DFT results

BLYP run on empressite (AgTe) (remark: it relaxed far from the starting structure) finished: cell parameter a = 24.118 Å, b-axis lattice constant = 9.082 Å, c-axis lattice parameter = 5.011 Å; vs experiment: a = 20.1, b = 8.882, c = 4.614 Å (diffraction, on the paper's own axes)
RPBE run on Zr2La2O7 in Fd-3m finished: cell parameter a = 10.941 Å; vs experiment: a = 10.795 Å (powder XRD at ambient conditions)